Simulation summary

Experimentally, PuSb (Fm-3m) has a net moment of 0.335 μB/atom (by magnetisation measurements). Within DFT-PBEsol, cubic PuSb (Fm$\bar{3}$m, No. 225) is found to have a net spin moment of 2.5 μB/atom. The (001) surface of Fe2CoPt3 (P2/m) (13.0 Å film) was studied in HISS, where its net spin moment equals 1.7 μB/atom. Within DFT-PBEsol, the rhombohedral Co$_{3}$Ga$_{2}$Al$_{2}$(10$\bar{1}$1) surface (R$\bar{3}$m, No. 166) (10.2 Å film) is found to have a net spin moment of 0.1 μB/atom. the tetragonal Fe$_{7}$Si(100) surface (I4/mmm, No. 139) (9.8 Å film) was studied in DFT-r2SCAN, where its net spin moment equals 2.2 μB/atom.